DFT results

MgGeSi2N4 (space group I-4), under 4 GPa | DFT (PBEsol) (remark: doubtful) | average DOS within approximately ±0.2 eV of the Fermi level: 0.046 states/eV per atom
W3GeSi5 (space group Fmm2), under 8 GPa | DFT (PBEsol) | average DOS within approximately ±0.2 eV of the Fermi level: 0.086 states/eV per atom
barium manganese arsenide (BaMn2As2) (space group I4/mmm), under 20 GPa | optB88-vdW | average DOS within approximately ±0.2 eV of the Fermi level: 0.625 states/eV per atom | spin polarisation in the vicinity of the Fermi level: -8.91 % | largest on-site spin moment: 1.545 Bohr magnetons [experiment: BaMn2As2 (tetragonal ThCr2Si2-type, I4/mmm) at ambient pressure: ordered moment 3.88 μB (for Mn, 10 K, neutron powder diffraction)]
B2 YAu (space group Pm-3m) | DFT (PBEsol) | average DOS within approximately ±0.2 eV of the Fermi level: 0.605 states/eV per atom | ⟨v_F⟩: 6.042 10⁵ m/s | VRH shear modulus G: 35.52 GPa | Young's modulus (Voigt–Reuss–Hill average): 94.83 GPa | C11: 138.8 GPa | C12: 74.02 GPa